DFT results

Formula & Space group & Method & Volume per atom [Å^3/atom] & expt. \\
\hline
lanthanum niobate (LaNbO$_{4}$) & #13 & r²SCAN & 14 & LaNbO4 (C2/c): volume 13.95 Å³/atom (diffraction) \\